compound	symmetry	system	measured	theory	bulk modulus [GPa]
BeNi2Zn	Fm-3m	-	-	r²SCAN	182
Be2CuFe3Si2	P-4m2	treated as non-magnetic	-	r²SCAN	223
AuGaMg	Pnma	-	-	r²SCAN	88
B4MgNi2Ti3	Pmmm	-	-	r²SCAN	168
AuCuGdMg	F-43m	-	-	PBE	73
GdCr3Si2	P6/mmm	-	-	r²SCAN	96
CsAlTi2O6	Immm	-	-	r2SCAN+rVV10	86
calcium lanthanum sulfide (CaLa2S4)	I-42d	-	-	PBE	63
vacancy-ordered double perovskite cesium hexachloroplatinate	-	-	-	r²SCAN	12
delafossite YCuO2	R-3m	-	-	r²SCAN	128
B2CrTi	Amm2	-	-	r²SCAN	262
Pd3Zn2Al	P4/mmm	-	-	r²SCAN	162
NaTe2Y	R-3m	-	-	PBE	29
AgPd2SnSe4	P-3m1	-	-	r²SCAN	82
perovskite AlCTi3	-	-	bulk modulus = 140.4 GPa (powder)	r²SCAN	163
Cs2CdVF6	Fm-3m	-	-	r2SCAN+U	70